First-principles data

crystal  symmetry  case  method  result  observed
tetradymite-type Sb2SeTe2  R-3m, rhombohedral  ε_biax = +2% in the (0001) plane  DFT (LDA)  lowest optical phonon frequency at Γ (imaginary shown as negative) 50.35 cm-1  -
CoCu3  Pmmm, orthorhombic  -  MACE-MPA-0 (machine-learned potential)  mean atomic volume 12 Å³ per atom  -
Cd4ZnTe5  Imm2  -  DFT-r2SCAN  mean atomic volume 34 Å³ per atom  -
RbCr2O6  Fd-3m, cubic  -  DFT-PBE  DOS near E_F (about ±0.4 eV) 0.427 states/eV per atom; spin polarization ratio near the Fermi energy 68.52 %; largest atomic spin magnetic moment 0.519 μB  -
Li2CrMn2O7  P-1, triclinic  -  PBE+U  largest atomic spin magnetic moment 3.160 μB  -
Ba2RuNbO6  P4/mmm, tetragonal  ε_biax = +1.5% in the (110) plane  DFT-PBEsol  strain along the (110) plane normal -1.074 %  -
Sc2InN3  P-3m1, trigonal  ε_biax = -1.2% in the (0001) plane  HSE03  computed band gap 1.8 eV  -
WVS2Se2  P3m1  -  PBE+D3(BJ)  mean atomic volume 18 Å³ per atom  -
SnPbGe2  R3m  -0.5% uniaxial strain along [0001]  DFT-PBE  DOS near E_F (about ±0.2 eV) 0.122 states/eV per atom; strain energy 0.198 meV atom⁻¹; stress along the uniaxial loading direction (positive for tension) -0.352 GPa  -
ordered Hf0.5Zr0.5O2  P-4m2, tetragonal  -3% strain along [001], no Poisson relaxation  PW91  strain energy 10.45 meV atom⁻¹; stress along the uniaxial loading direction (positive for tension) -10.13 GPa  -
LiH (lithium hydride)  Fm-3m, cubic  [111] axis strained uniaxially by +1.6%  DFT-PBEsol  ε_s 14  unstrained LiH (Fm-3m): static permittivity = 12.9
alpha′-Ag3In  Pm-3m, cubic  -  RPBE  DOS near E_F (about ±0.2 eV) 0.288 states/eV per atom; ⟨v_F⟩ 12.52 10⁵ m/s  -